crystal & symmetry & system & theory & volume [Å3/atom] & experiment \\
\hline
TiWO$_4$ & Cmmm & +2% uniaxial strain along [001] & DFT-PBEsol & 10.8 & - \\
manganite (HMnO$_2$) & - & at 16 GPa & DFT-PBEsol & 7.2 & HMnO2 (P21/c) at ambient pressure: volume = 8.45 Å³/atom (diffraction) \\